Calculated properties

Q: What does LDA give for enargite-type Cu3PSe4 (remark: doubtful)?
A: The calculated widest gap near the Fermi level is 0.322 eV.
When Cu3PSe4 (Pmn21) is measured, the band gap is 1.35 eV (optical band gap).

Task: estimate the PBEsol result for a vanadium-on-titanium substitution (next to 8 Al, 1 Ta and 3 Ti) in orthorhombic Ti5TaAl6 (Cmmm, No. 65) (1 in 15).
Answer: substitution energy 0.49 eV

Task: estimate the r2SCAN result for rhombohedral La4Te3S (R-3m, No. 166).
Answer: density of states within about 0.2 eV of the Fermi level 0.598 states/eV per atom

Task: estimate the SevenNet-0 (machine-learned potential) result for an antimony-on-silicon substitution (site 2 of 2) in tetragonal LuSi2NbO8 (I-4, No. 82) (1 in 8).
Answer: substitution energy 5.09 eV

Task: estimate the HSE06 result for the (101) tetragonal TiNb4Mo5 surface (P4/mmm, No. 123) (12.5 Å film).
Answer: density of states within about 0.2 eV of the Fermi level 0.656 states/eV per atom

Task: estimate the SevenNet-l3i5+D3(BJ) (machine-learned potential) result for tetragonal Cs2NaLaBr4Cl2 (I4/mmm, No. 139).
Answer: volume 36.6 Å³/atom

Q: What does r2SCAN give for the (10-10) surface of GdLa2O3 (P-3m1) (9.2 Å film) (remark: doubtful: the result may have an error that comes from the set-up or the analysis)?
A: The largest spin moment on one atom is 6.959 μB.

Task: estimate the PBEsol result for tetragonal ScGeSe (P4/nmm, No. 129) (remark: doubtful).
Answer: density of states within about 0.4 eV of the Fermi level 0.388 states/eV per atom

Q: What does vdW-DF3-opt2 give for the (110) tetragonal Pt8Ge surface (I4/mmm, No. 139) (11.7 Å film) (remark: doubtful: it includes the strain energy of another functional's geometry)?
A: The surface energy is 2.21 J/m2.

Q: What does r2SCAN give for orthorhombic LaIrGa3 (Fmm2, No. 42)?
A: The density of states within about 0.4 eV of the Fermi level is 0.531 states/eV per atom.

Q: What does MACE-MPA-0 (machine-learned potential) give for tetragonal MgYAgAu (I4/mmm, No. 139)?
A: The transverse speed of sound in a polycrystal is 1.776 km/s and the elastic Debye temperature is 214.1 K.

Q: What does r2SCAN give for monoclinic Y2ZnGe (C2/m, No. 12)?
A: The volume is 22.3 Å³/atom.

Task: estimate the HSE06 result for orthorhombic SiO2 (Pmma, No. 51).
Answer: lattice constant a 5.236 Å, lattice constant b 7.501 Å and lattice constant c 8.087 Å

Q: What does vdW-DF-cx give for rhombohedral RbScTe2 (R3m, No. 160)?
A: The calculated widest gap near the Fermi level is 0.907 eV and the calculated gap between filled and empty levels is 0.907 eV.

Task: estimate the PBEsol result for an arsenic-on-tellurium substitution (next to 4 Cd) in trigonal Mg3Cd3Se4Te2 (P3m1, No. 156) (1 in 8).
Answer: substitution energy 1.20 eV

Task: estimate the HSEsol result for the (001) orthorhombic SrAu3Sn3 surface (Pmmn, No. 59) (9.5 Å film).
Answer: calculated band gap 0.00 eV

Q: What does PBEsol give for a silver-on-iron substitution (site 1 of 4) in tetragonal Fe4Co7Pt3 (P4mm, No. 99) (12.5% Ag)?
A: The density of states within about 0.4 eV of the Fermi level is 0.958 states/eV per atom, the spin polarisation near the Fermi level is -54.23 %, the net spin moment of the cell is 45.79 μB and the largest spin moment on one atom is 2.830 μB.

Q: What does HSE06 give for the (001) surface of Zr2TaGe6 (C222) (13.9 Å film) (remark: doubtful: it includes the strain energy of another functional's geometry)?
A: The surface energy is 1.69 J/m2.

Q: What does HISS give for a (100)-oriented film of IrNi4 (about 8 Å thick ({310} on the underlying cubic axes), with Cu for the outermost Ni)?
A: The calculated band gap is 0.00 eV.

Q: What does PET-OMat-S (machine-learned potential) give for a neutral missing sulfur atom in trigonal La3Se2S (P-3m1, No. 164) (24-atom cell, from the pure elements)?
A: The formation energy is 4.77 eV.

Task: estimate the PET-MAD-S 1.6 (machine-learned potential) result for the (110) tetragonal MgSc5Ir4 surface (P4/mmm, No. 123) (4.4 Å film).
Answer: surface energy 1.60 J/m2

Q: What does LDA give for a chlorine-on-nitrogen substitution (site 2 of 2) in orthorhombic Nb4Cr4CN3 (Amm2, No. 38) (1 in 6) (remark: doubtful: it includes the strain energy of another functional's geometry)?
A: The substitution energy is 4.69 eV.

Task: estimate the r2SCAN+SOC result for a platinum-on-palladium substitution in cubic PdCu3N (Pm-3m, No. 221) (1 in 8).
Answer: substitution energy 0.45 eV

Task: estimate the PBEsol result for neutral interstitial oxygen in orthorhombic NbSn5 (Pmma, No. 51) (24-atom cell).
Answer: density of states within about 0.4 eV of the Fermi level 0.462 states/eV per atom